Simulation summary

CaVMn$_{2}$O$_{7}$ (Pmmn, no. 59)
functional: PBE+U
lattice constant a: 5.403 Å
lattice constant b: 10.53 Å
lattice constant c: 5.162 Å

rhombohedral InSe
functional: PBE+D3(BJ)
lattice constant a: 4.037 Å
lattice constant c: 24.90 Å
density: 5.492 g/cm³
mean distance to the nearest neighbour: 2.661 Å
shortest distance from In to another atom: 2.660 Å
measured: a = 4, c = 24.946 Å (γ-3R, single crystal), density = 5.53 g/cm³ (rhombohedral)

TaW$_{2}$ (Fmmm, no. 69)
functional: GGA-PBEsol
lattice constant a: 3.185 Å
lattice constant b: 4.533 Å
lattice constant c: 13.50 Å
density: 18.70 g/cm³
mean distance to the nearest neighbour: 2.728 Å

PrNiGe$_{3}$ (Cmmm, no. 65)
functional: GGA-PBE
lattice constant a: 4.169 Å
lattice constant b: 21.98 Å
lattice constant c: 4.207 Å

tetragonal rutile SnO$_{2}$, pressure: 8 GPa
functional: PBE+D3(BJ)
lattice constant a: 4.719 Å
lattice constant c: 3.211 Å
density: 7.000 g/cm³
mean distance to the nearest neighbour: 2.040 Å
mean distance from the Sn site to its 6 nearest neighbours: 2.056 Å
measured: SnO2 (P42/mnm) at ambient pressure: a = 4.74, c = 3.187 Å (powder, room-temperature XRD), density = 6.95 g/cm³ (298 K)

SiGe$_{3}$O$_{8}$ (Immm, no. 71)
functional: GGA-PBEsol
lattice constant a: 5.674 Å
lattice constant b: 6.167 Å
lattice constant c: 6.188 Å
density: 5.736 g/cm³
mean distance to the nearest neighbour: 1.831 Å
shortest distance from O to its first shell of neighbours: 1.788 Å

AgIn$_{2}$Au (Cmmm, no. 65)
functional: LDA
lattice constant a: 3.000 Å
lattice constant b: 5.713 Å
lattice constant c: 9.351 Å
density: 11.07 g/cm³
mean distance to the nearest neighbour: 2.775 Å

Nd$_{2}$AgGa (P4/mmm, no. 123), pressure: 6 GPa
functional: GGA-PBEsol
lattice constant a: 3.466 Å
lattice constant c: 7.372 Å
density: 8.737 g/cm³
mean distance to the nearest neighbour: 3.045 Å
mean distance from the Nd site to its 14 nearest neighbours: 3.270 Å

Ni$_{4}$Si$_{3}$Ge (Pm, no. 6)
functional: GGA-PBE
lattice constant a: 5.211 Å
lattice constant b: 3.409 Å
lattice constant c: 5.677 Å
density: 6.450 g/cm³
mean distance to the nearest neighbour: 2.303 Å
β of the conventional cell: 90.06 °

K$_{6}$ZnS$_{4}$ (P6$_{3}$mc, no. 186), ε_[11-20] = +1.5%, uniaxial
functional: GGA-PBEsol
lattice constant a: 9.712 Å
lattice constant c: 7.538 Å
density: 2.288 g/cm³
mean distance to the nearest neighbour: 2.793 Å
shortest distance from Zn to its first shell of neighbours: 2.396 Å
longest distance from Zn to its first shell of neighbours: 2.409 Å
measured: unstrained K6ZnS4 (P63mc): a = 9.779, c = 7.623 Å (powder X-ray diffraction)

MoSSe (P-6m2, no. 187), ε_[1-100] = -2.4%, uniaxial
functional: PBE+D3(BJ)
lattice constant a: 3.158 Å
lattice constant c: 12.44 Å
density: 6.306 g/cm³
mean distance to the nearest neighbour: 2.446 Å
shortest distance from Se to its first shell of neighbours: 2.499 Å
longest distance from Se to its first shell of neighbours: 2.516 Å

CoMo$_{3}$ (R-3m, no. 166)
functional: GGA-PBE
remark: not the ground state
lattice constant a: 4.358 Å
lattice constant c: 10.73 Å
density: 9.784 g/cm³
mean distance to the nearest neighbour: 2.670 Å